First-principles data

crystal & symmetry & experiment & theory & rigidity modulus [GPa] & Young's modulus (Y) [GPa] \\
\hline
MnGeF₈ & C2/m, no. 12 & - & r2SCAN+rVV10 & 27 & 66 \\
Cu15O8 & R-3m & - & r²SCAN & 5 & 16 \\
B2 FeSi & - & FeSi (P213): shear modulus = 116.5 GPa (ultrasonic interferometry with synchrotron X-rays), Young's modulus = 310 GPa & r²SCAN & 138 & 355 \\
Pt₈Cu₃Ag₅ & R-3m, no. 166 & - & r2SCAN+rVV10 & 69 & 187 \\
Sc₇W₃O₂₀ & Cmmm, no. 65 & - & r2SCAN+U & 92 & 238 \\
YAl2BO6 & P21/c & - & r²SCAN & 104 & 263 \\
Cu5Sn4 & C2/m & - & r²SCAN & 41 & 107 \\
La₂Pt₆Si & R-3m, no. 166 & - & LDA & 61 & 165 \\